Simulation summary

PET-OMat-S (machine-learned potential) run on orthorhombic CdZr₂N [No. 63] finished: cell volume per atom = 17.2 Å^3/atom
HSE06 run on rhombohedral LaRbSTe [No. 160] finished: calculated minimum direct band gap = 2.935 eV
rVV10 run on monoclinic ZnCu₂Mg₃O₆ [No. 6] finished: average of the 4 shortest interatomic distances from the Cu site = 1.998 angstrom
LDA run on CaAgRhH6 [F-43m], +1.5% uniaxial strain along [001] finished: cell volume per atom = 8.8 Å^3/atom
PBEsol run on trigonal ZnMg₂As₂ [No. 156], (0001) in-plane biaxial strain of -0.75% finished: lowest q = 0 optical phonon frequency ν_opt (minus sign if imaginary) = 93.16 cm⁻¹, average lattice thermal conductivity at 300 K = 2.189 W/(m K), κph(300 K) perpendicular to the c axis = 2.503 W/(m K), lattice thermal conductivity parallel to c (300 K) = 1.561 W/(m K), isotopically pure lattice thermal conductivity κ_pure at 300 K, averaged over x, y and z = 2.212 W/(m K)
r2SCAN run on tetragonal InPd₆Ti [No. 123] finished: cell volume per atom = 15.4 Å^3/atom
LDA run on Cu7Ag [Fm-3m] finished: average DOS within approximately ±0.2 eV of the Fermi level = 0.316 states/eV per atom
PBEsol run on BaCdOSe [P63mc], +1.5% biaxial strain in the (0001) plane, other dimensions held finished: lowest q = 0 optical phonon frequency ν_opt (minus sign if imaginary) = 36.89 cm⁻¹, average high-frequency dielectric constant = 5.726, orientationally averaged refractive index in the long-wavelength limit = 2.393, double refraction (ne − no) = -0.305
PBEsol run on MoMgZn2 [P4/mmm] finished: θD^el = 284.2 K
SevenNet-l3i5 (machine-learned potential) run on RhCu2In [P4/mmm], +2.4% uniaxial strain along [001] finished: strain energy Es = 1.727 meV per atom, uniaxial stress (+ tensile, − compressive) = 1.614 GPa
SevenNet-0 (machine-learned potential) run on triclinic AlGaCdSSe₃ [No. 1], (001) in-plane biaxial strain of +2% (remark: without LO-TO splitting) finished: highest Γ-point phonon frequency = 379 cm⁻¹
r2SCAN run on rhombohedral Ga₃In₂P₅ [No. 160] finished: me* = 0.16 m₀
HSE06 run on orthorhombic Mg₃CdO₄ [No. 65] finished: calculated bandgap = 3.83 eV
GAM run on Ag2CuAsO4 [P1] (remark: doubtful: the gap is so narrow that the bands may be inverted) finished: reciprocal of the direction-averaged inverse hole effective mass = 2.738 m₀
PBEsol run on orthorhombic PdPtHf₂ [No. 65] (remark: doubtful: it relaxed to a cell whose proportions differ from the given one's by over 8%) finished: cell volume per atom = 17.7 Å^3/atom
HSE06 run on eta-Mn₃N₂ [No. 139], (001) in-plane biaxial strain of -1.5% finished: average DOS within approximately ±0.4 eV of the Fermi level = 0.158 states/eV per atom, highest phonon frequency at q = 0 for the cell used in the calculation = 634.1 cm⁻¹, max. atomic spin moment ms = 3.900 Bohr magnetons, strain energy Es = 5.226 meV per atom, mean in-plane stress σ∥ (positive = tensile) = -4.501 GPa; vs experimental value: unstrained Mn3N2 (I4/mmm): ordered moment 3.4 μB (for Mn, 11 K, neutron powder diffraction)